Computed values

formula; symmetry; case; functional; remark; calculated band gap [eV]; expt.
SiO2; -; film with its surfaces parallel to the (110) planes, about 9 Å thick, with Se for the outermost O; PBEsol; -; 0.00; -
WSeS; #12; -; r²SCAN+D3(BJ)+SOC; -; 1.05; WSeS (P3m1): optical gap = 1.9 eV (film, 1 layer, 0 K, photoluminescence)
LaSO; #64; -; PBE; -; 1.47; optical gap = 2.56 eV (the onset of absorption within the sulphur pairs, at an unstated temperature, by diffuse reflectance, on a powder)
In3PAsSb; #156; (11-20) facet, 8.9 Å film; HSEsol; -; 1.37; -
Al4P2AsSb; #6; -; B3LYP; -; 1.82; -
K4ZnPAs; #160; -; PBEsol; -; 0.88; -
Y2O3; #56; (0 1 0) facet, 18.2 Å film; rSCAN; -; 2.38; bulk Y2O3 (cubic, Ia-3): band gap = 5.6 eV
perovskite YCrO3; -; (0 0 1) facet, 10.4 Å film; PBEsol; not the ground state; 0.40; -
Pd; -; (0 0 1) facet, 7.8 Å film; PBEsol; -; 0.00; bulk Pd (Fm-3m): band gap = 0 eV (a metal, no gap)
NiCu; #187; -; r2SCAN; -; 0.00; -
B1 HfN; -; (0 0 1) facet, 9.1 Å film; r2SCAN; -; 0.00; bulk HfN (Fm-3m): band gap = 0 eV (a metal, no gap)
Sn2SiGe3; #44; -; r2SCAN; -; 0.00; -
3R-CuGaO2; -; (11-20) facet, 5.9 Å film; B3LYP+D3(BJ); -; 2.49; bulk CuGaO2 (R-3m): band gap = 2.55 eV (powder, optical absorption)
4H-SnS2; P63mc; -; PBE+D3(BJ); -; 1.08; band gap = 2.22 eV (4-layer polytype, optical absorption)
γ-Y2Si2O7; #14; (0 1 0) facet, 10.8 Å film; r2SCAN; -; 4.77; -
CdHgZnS3; P3m1; (11-20) surface, 6.1 Å film; HSE06@PBE; -; 2.46; -
CdMnTe2; #156; (11-20) facet, 9.0 Å film; PBE; not the ground state; 0.57; bulk CdMnTe2 (alloy, F-43m): band gap = 2.2 eV (293 K, optical absorption edge)
CaZrO3; #140; -; r2SCAN; -; 4.29; -
MgSnO3; -; film with its surfaces parallel to the (0001) planes, about 10 Å thick, with Zn for the outermost Mg; HSEsol; -; 4.07; -
HfO2; #61; -; r2SCAN; -; 4.56; HfO2 (amorphous): band gap = 5.7 eV (electron energy loss spectroscopy)
HfZrO4; #12; -; PBEsol; doubtful: the cell's symmetry or starting geometry may have kept it from a lower structure; 3.35; -
ZrTiS2Se2; #6; -; PBE; -; 0.00; -
ZrTiN2; #166; (10-10) facet, 5.3 Å film; LDA; -; 0.00; -
CdZnSSe; P3m1; (11-20) surface, 6.1 Å film; PBE0@PBE; -; 3.83; Cd0.5Zn0.5S0.5Se0.5 (wurtzite, P63mc): band gap = 2.43 eV (film, 300 K, optical transmission)
TaB; Fm-3m; (001) surface, 4.6 Å film; PBE; -; 0.00; bulk TaB (Cmcm): band gap = 0 eV (a metal, no gap)
3R-MoSSe; -; two-dimensional structure, 4 layers; SCAN; doubtful: the gap is so narrow that the bands may be crossed or inverted; 0.04; MoSSe (Janus 1H monolayer, P3m1): optical gap = 1.75 eV (monolayer, 77 K, photoluminescence)
B1 TaC; -; (1 1 0) facet, 6.3 Å film; PBEsol; -; 0.00; -
Rb2AlGaO4; #119; -; LDA; -; 2.90; -
CdCl2; #166; two-dimensional structure, 3 layers; HSE06; -; 5.12; bulk CdCl2 (R-3m): band gap = 6.4 eV (single crystal, near-normal-incidence reflectance)
FeCoB2; #31; -; PBEsol; -; 0.00; -
beta-InSe; #194; -; r²SCAN+D3(BJ)-ATM; -; 0.88; band gap = 1.34 eV (as the energy of the lowest free exciton, at 17 K, by optical absorption, on a single crystal)
InGa3Se2S2; #156; -; HSE06@PBE; -; 1.58; -